Calculated properties

cubic rubidium manganese trichloride by r²SCAN+U+rVV10 fit to orders -> magnon bandwidth by the fit to orders 16 meV, Curie-Weiss temperature by the fit to orders -187 K, magnon speed by the fit to orders 6.8 km/s [observed: Curie-Weiss temperature = -263 K (cubic, high-pressure phase)]
sodium niobate (R-3c, No. 167) by DFT (r2SCAN) -> formation energy -2.73 eV/atom [observed: NaNbO3 (orthorhombic perovskite, Pbcm): formation enthalpy = -1299 kJ/mol (powder, 298 K, oxide melt solution calorimetry with thermochemical cycle)]
CrAlSi (P4/nmm, No. 129) by DFT (r2SCAN) -> volume 12.8 Å³/atom
HfTi2S6 (P-31m, No. 162) by hybrid DFT (HSE06) -> calculated band gap 1.08 eV
LiCo2BS4 (I-4, No. 82) by DFT (r2SCAN) -> volume 20.6 Å³/atom
Ba5SrO2(CO4)2 (C2, No. 5), gap: HSE06, wavelength: 589, thickness: 500 by r²SCAN with independent particles and HSE06's gap, at 589 nm -> refractive index at 589 nm, if that lies below the direct gap 1.89, birefringence at 589 nm, if that lies below the direct gap 0.016
vanadium dioxide(M1) (P21/c, No. 14) by r²SCAN+U -> shear modulus 93.4 GPa, Young's modulus 245 GPa
Cs5LiSb2 (R-3m, No. 166), nonmagnetic calculation by DFT-PBE -> density 3.92 g/cm³, cohesive energy 1.74 eV/atom
HeLiBr (P63mc, No. 186) by r²SCAN+D4 -> volume 18.5 Å³/atom
LiBaAgS2 (I-4m2, No. 119) by r²SCAN+rVV10 -> volume 21.3 Å³/atom
YCu2BS4 (I-42m, No. 121) by hybrid DFT (HSE06) -> calculated band gap 0.96 eV
La3AsO6 (P1, No. 1) by DFT (r2SCAN) -> magnetic moment 0.00 μB/atom
Ca4Bi2O (I4/mmm, No. 139) by hybrid DFT (HSE06) -> volume 26.6 Å³/atom
Zr2Rh3Si (R-3m, No. 166) by DFT (r2SCAN) -> volume 15.9 Å³/atom
La3Ac2Sb3As (P63/mcm, No. 193) by DFT (r2SCAN) -> magnetic moment 0.00 μB/atom
Rb3CdAsBr2 (R3m) by DFT (r2SCAN) -> formation energy -1.35 eV/atom